Calculated properties

trigonal V3Ti3C4Si2 (space group P3m1, #156) by SevenNet-l3i5 (machine-learned potential) -> bulk modulus 200 GPa
cubic PdPtSi (space group F-43m, #216) by PBE -> bulk modulus 184 GPa
tetragonal Mg2AsH (space group P4/mmm, #123) by r2SCAN -> bulk modulus 65 GPa
löllingite (iron diarsenide) by PBE -> bulk modulus 141 GPa
monoclinic WHf3Ge3Si5 (space group P2, #3) by PET-OMAD-S (machine-learned potential) -> bulk modulus 145 GPa
tetragonal InSc2YAs4 (space group I4/mmm, #139) by PET-MAD-S 1.6 (machine-learned potential) -> bulk modulus 76 GPa
hexagonal-diamond germanium by PBE -> bulk modulus 48 GPa [expt.: Ge (Fd-3m): bulk modulus = 75.8 GPa]
tetragonal BeCd2SSe2 (space group I-4m2, #119) by r2SCAN -> bulk modulus 62 GPa
orthorhombic TiZnMnO4 (space group Imma, #74) by rigid-ion Morse (force field) -> bulk modulus 142 GPa
orthorhombic NbScCa2O6 (space group Pmm2, #25) by PBEsol -> bulk modulus 110 GPa
zinc-blende magnesium sulfide by PBEsol -> bulk modulus 57 GPa [expt.: MgS (Fm-3m): bulk modulus = 78.9 GPa (powder, high-pressure equation of state)]
MgMnTe2 (space group Pmn21) by PET-OMat-S+D3(BJ) (machine-learned potential) (remark: not the ground state) -> bulk modulus 40 GPa